First-principles data

rhombohedral AgLiCl2 (R-3m), +1% strain along [0001], no Poisson relaxation by PBE+D2 => calculated minimum direct band gap 3.025 eV
alpha-CdSO4 (Pmn21) by DFT-PBE => calculated minimum direct band gap 3.187 eV
tetragonal rutile tin dioxide, (001)-plane biaxial strain: +3% by DFT (LDA) => calculated minimum direct band gap 0.859 eV [experiment: SnO2 (P42/mnm): band gap = 3.6 eV (n-type)]
tetragonal ordered In0.5Ga0.25Al0.25Sb (P-4m2) by DFT (r2SCAN) => calculated minimum direct band gap 0.428 eV
cubic ordered AlSb0.25As0.75 (P-43m), +1.5% (001) biaxial strain, out-of-plane dimension fixed by HSE06@PBE => calculated minimum direct band gap 1.258 eV
tetragonal BaCa2PAs (P4mm) by DFT-PBE => calculated minimum direct band gap 1.842 eV
K2NaAs (P63/mmc) by HSE06@PBE => calculated minimum direct band gap 0.818 eV
alpha-quartz silica by GW (G0W0 from PBE) => calculated minimum direct band gap 9.185 eV [experiment: SiO2 (P42/mnm): optical gap = 8.75 eV (single crystal, 290 K, optical absorption threshold)]
thortveitite-type zinc pyrovanadate by PBE0 => calculated minimum direct band gap 4.460 eV
monoclinic GaAlO3 (P21) by HSE06@PBE => calculated minimum direct band gap 5.176 eV [experiment: GaAlO3 (alloy, R-3c): band gap = 6.45 eV (film, XPS energy-loss onset)]
rhombohedral GeBi2Te4 (R-3m), (0001)-plane biaxial strain: -1% by DFT (LDA) => calculated minimum direct band gap 0.406 eV [experiment: unstrained GeBi2Te4 (R-3m): band gap = 0.2 eV (0 K)]
monoclinic Cd2SeSO6 (Pm) by revPBE => calculated minimum direct band gap 3.394 eV
T1-phase sodium niobate by HSE06@PBE => calculated minimum direct band gap 3.629 eV [experiment: NaNbO3 (Pbcm): smallest direct gap = 4.45 eV (295 K, spectroscopic ellipsometry)]
monoclinic La4Y2O9 (C2/m) by LDA (VWN) => calculated minimum direct band gap 3.860 eV
InBN2 (P-4m2), +1.5% uniaxial strain along [110] by HSE06@PBE => calculated minimum direct band gap 1.747 eV
2H-gallium arsenide by HSE06+D3(BJ) => calculated minimum direct band gap 1.281 eV [experiment: GaAs (sphalerite, F-43m): band gap = 1.43 eV (at Γ)]